With PET-OMat-S (machine-learned potential), we obtain for TiTaRu2 (P4/mmm) a lowest optical phonon at the zone centre (negative if imaginary) of 126.2 cm⁻¹. When NbP (I41md) is measured, the bulk modulus is 207 GPa (synchrotron XRD in a diamond anvil cell). With SevenNet-l3i5 (machine-learned potential), we obtain for NbP (P-6m2) a bulk modulus of 186 GPa. With DFT (LDA), we obtain for ordered Mg₀.₅Zn₀.₅O (Pmc2₁, No. 26) (+1.6% uniaxial strain along [100], other dimensions held) a hole mass (harmonic mean over directions) of 1.014 m_e, an energy relative to the unstrained cell of 1.925 meV/atom and a uniaxial stress, positive in tension of 3.294 GPa. Calculations on RuRh3Co2 (C2/m) with SevenNet-l3i5 (machine-learned potential) yield a lowest optical phonon at the zone centre (negative if imaginary) of -29.58 cm⁻¹. In the lab, PtBi (P63/mmc) shows a Debye temperature of 157.6 K (single crystal, calorimetric, T^3 term of the low-temperature heat capacity in 0.1 T). With optB88-vdW, we obtain for NiAs-type PtBi (P63/mmc) an elastic constant C33 of 181.5 GPa, an elastic constant C44 of 29.65 GPa, a Poisson's ratio (Hill average) of 0.370, a longitudinal speed of sound in a polycrystal of 3.154 km/s, a transverse speed of sound in a polycrystal of 1.435 km/s and an elastic Debye temperature of 165.8 K. Calculations on Co₄NiSi₁₀ (Immm, No. 71) (at 8 GPa) with DFT-r2SCAN yield a density of states within about 0.4 eV of the Fermi level of 0.259 states/eV per atom. With DFT-PBEsol, we obtain for RePtS₂Te₂ (Imm2, No. 44) a longest distance from Re to its first shell of neighbours of 2.783 Å. With DFT-PBEsol, we obtain for ordered W₀.₅Mo₀.₅N (R3, No. 146) a theoretical band gap of 0.00 eV. Calculations on Y₂HfSiO₇ (Cm, No. 8) with DFT-PBEsol (remark: doubtful) yield a hole mass (harmonic mean over directions) of 1.640 m_e. Calculations on HfSSe (Cm, No. 8) with rVV10 yield a density of 6.588 g/cm³, a mean distance to the nearest neighbour of 2.609 Å, a lattice constant a of 12.12 Å, a lattice constant b of 7.460 Å, a lattice constant c of 6.459 Å and a β of the conventional cell of 90.47 °. Calculations on Ge₂Si₃C₃Sn₂ (P3m1, No. 156) with DFT (LDA) yield a volume of 15.7 Å³/atom. Calculations on SnCdO2 (Cm) with HSE06@PBE yield a theoretical band gap of 1.20 eV. Calculations on ordered Sn₀.₄Si₀.₆ (C2/m, No. 12) (+1.2% shear strain between [001] and [010]) with HSE06@PBE yield a theoretical smallest direct gap of 0.821 eV. Calculations on Au₂In₂Bi (P3m1, No. 156) with DFT-PBE yield a density of 10.76 g/cm³, a mean distance to the nearest neighbour of 2.885 Å, a lattice constant a of 4.676 Å, a lattice constant c of 13.57 Å and a mean distance from the Au site to its first shell of neighbours of 3.124 Å. In the lab, AlN (F-43m) shows a smallest direct gap of 5.93 eV (film, spectroscopic ellipsometry). Calculations on aluminum nitride (P6₃/mmc, No. 194) with DFT-HSE06 yield a theoretical smallest direct gap of 3.879 eV. With r²SCAN+D3(BJ), we obtain for W₂Nb₂Se₇Te (Pm, No. 6) a lattice constant a of 5.904 Å, a lattice constant b of 3.408 Å, a lattice constant c of 13.04 Å, a density of 7.807 g/cm³, a mean distance to the nearest neighbour of 2.559 Å and a β of the conventional cell of 90.14 °.